First-principles data

monoclinic Zr6AlGa2N3 (zirconium aluminum gallium nitride) in C2/m, #12 / DFT (PBEsol) / cell volume per atom: 15.8 Å^3/atom
tetragonal CuAgBa2Te2F2 in P-4m2, #115, external pressure of 1 GPa / DFT-LDA / cell volume per atom: 21.8 Å^3/atom
zinc-blende GaSb in F-43m / PET-OMAD-S (machine-learned potential) / cell volume per atom: 28.5 Å^3/atom
hexagonal intermetallic YRh2Ga3 in P6/mmm, #191 / DFT (PBEsol) / cell volume per atom: 16.6 Å^3/atom
monoclinic intermetallic Sr2MgAl2In in Cm, #8 / MACE-MPA-0 (machine-learned potential) / cell volume per atom: 27.9 Å^3/atom
hexagonal intermetallic MnIn in P6/mmm, #191, +1% strain applied along the [11-20] axis / r2SCAN meta-GGA / cell volume per atom: 21.4 Å^3/atom
cubic Pd3InC (palladium indium carbide) in Pm-3m, #221 / SevenNet-l3i5 (machine-learned potential) / cell volume per atom: 15.0 Å^3/atom
rhombohedral As4Se3 in R-3m, #166, external pressure of 6 GPa / DFT-LDA / cell volume per atom: 19.6 Å^3/atom
LiHfIrGe in F-43m / MS2 / cell volume per atom: 14.8 Å^3/atom
tetragonal CdAt2 in I-42d, #122 / DFT (PBEsol) / cell volume per atom: 42.9 Å^3/atom
hexagonal intermetallic SrAg4Zn in P-6m2, #187 / optB88-vdW / cell volume per atom: 21.6 Å^3/atom
orthorhombic intermetallic MoRu in Pmma, #51 / DFT (PBEsol) / cell volume per atom: 14.3 Å^3/atom
hexagonal ordered Sn0.5Ge0.5 in P-6m2, #187, -0.75% strain applied along the [0001] axis / DFT-LDA / cell volume per atom: 27.1 Å^3/atom
BSe in R3m / SCAN+rVV10 / cell volume per atom: 16.3 Å^3/atom
tetragonal intermetallic Mg4TiAg in P4/mmm, #123 / PET-MAD-S 1.6 (machine-learned potential) / cell volume per atom: 19.8 Å^3/atom
orthorhombic MgHgBeS3 (magnesium mercury beryllium sulfide) in Imm2, #44 / r2SCAN meta-GGA / cell volume per atom: 20.6 Å^3/atom
monoclinic Mg4ZrSnO8 (magnesium zirconium tin oxide) in P2/m, #10 / SOGGA / cell volume per atom: 11.2 Å^3/atom
triclinic AlInCdSe3Te in P1, #1, +2.4% strain applied along the [100] axis / r2SCAN meta-GGA / cell volume per atom: 29.5 Å^3/atom
skippenite (Bi2Se2Te) in R-3m / HSE06+D3(BJ) / cell volume per atom: 28.9 Å^3/atom; vs experimental value: volume = 29.43 Å³/atom (diffraction)
hexagonal Hf3N (hafnium nitride) in P6322, #182 / PET-OMat-S (machine-learned potential) / cell volume per atom: 17.4 Å^3/atom
RbFeSe2 in C2/c, -0.8% biaxial strain in the (010) plane / r2SCAN meta-GGA / cell volume per atom: 30.0 Å^3/atom
tetragonal Ga3CuAs2Te2 in P-4m2, #115, (110) plane strained biaxially by +1% / HISS / cell volume per atom: 25.0 Å^3/atom
rhombohedral SrBaSbCl in R3m, #160 / DFT (PBEsol) / cell volume per atom: 35.8 Å^3/atom
monoclinic ZnAg2SiSTe3 in Cm, #8 / HSE06 hybrid DFT / cell volume per atom: 27.6 Å^3/atom
CsSnGaF6 in P1 / DFT (PBEsol) / cell volume per atom: 18.3 Å^3/atom
In3BN2P2 in P-4m2 / HSE06 hybrid DFT / cell volume per atom: 16.6 Å^3/atom
monoclinic intermetallic Sc2HfIr3 in P2/m, #10 / PET-OMAD-S (machine-learned potential) / cell volume per atom: 16.6 Å^3/atom
cubic intermetallic IrPdCuGa in F-43m, #216, (001) plane strained biaxially by -2% / HSE06 hybrid DFT / cell volume per atom: 13.3 Å^3/atom
orthorhombic ordered Mg0.2Cd0.8S0.4Se0.6 in Imm2, #44, (001) plane strained biaxially by +1.5% / DFT (PBEsol) / cell volume per atom: 26.4 Å^3/atom
TaNi2Si2 in I4/mmm / DFT (PBEsol) / cell volume per atom: 12.6 Å^3/atom
tetragonal intermetallic TaCu3Al2 in P4/mmm, #123 / DFT-LDA / cell volume per atom: 13.0 Å^3/atom
MgPtPdSi in Pmmm / mBEEF / cell volume per atom: 14.1 Å^3/atom